Computed values

Crystal & Space group & Case & Theory & Remark & Result & expt. \\
\hline
ZrC & Fm-3m & on the lattice of NbC & DFT-PBEsol & - & density of states within about 0.2 eV of the Fermi level 0.135 states/eV per atom; shear modulus (Hill average) 229.1 GPa; Young's modulus (Hill average) 579.0 GPa; elastic constant C11 867.3 GPa; elastic constant C12 179.1 GPa; elastic constant C44 173.4 GPa & unstrained ZrC (cubic, Fm-3m): shear modulus = 170 GPa (polycrystal, 293 K), Young's modulus = 390 GPa (300 to 700 K) \\
rhombohedral RuCo$_3$Ni & R3m & - & DFT-PBEsol & - & density of states within about 0.2 eV of the Fermi level 1.264 states/eV per atom; spin polarisation near the Fermi level -38.32 %; largest spin moment on one atom 1.664 μB & - \\
cubic double perovskite Sr2MnMoO6 & Fm-3m & - & DFT-r2SCAN & - & density of states within about 0.2 eV of the Fermi level 0.325 states/eV per atom; spin polarisation near the Fermi level 9.05 %; largest spin moment on one atom 3.647 μB & Sr2MnMoO6 (P21/c): ordered moment = 4.17 μB (for Mn, 1.8 K, neutron powder diffraction) \\
rock-salt scandium(III) nitride & - & fixed HfN cell & AM05 & - & density of states within about 0.2 eV of the Fermi level 0.030 states/eV per atom; shear modulus (Hill average) 161.8 GPa; Young's modulus (Hill average) 384.3 GPa; elastic constant C11 408.4 GPa; elastic constant C12 103.0 GPa; elastic constant C44 168.3 GPa & - \\
hexagonal TaSSe & P$\bar{6}$m2 & - & DFT-PBE & - & density of states within about 0.2 eV of the Fermi level 0.787 states/eV per atom & - \\
trigonal AgGaO$_2$ (silver gallate) & P3m1 & - & DFT-PBE & doubtful & density of states within about 0.2 eV of the Fermi level 0.201 states/eV per atom & - \\
tetragonal BiAsO$_4$ (bismuth orthoarsenate) & P$\bar{4}$m2 & fixed BiVO$_4$ cell & WC & - & density of states within about 0.2 eV of the Fermi level 0.492 states/eV per atom & - \\
cubic ScAg$_3$C & Pm$\bar{3}$m & - & DFT-PBE & - & density of states within about 0.2 eV of the Fermi level 0.891 states/eV per atom & - \\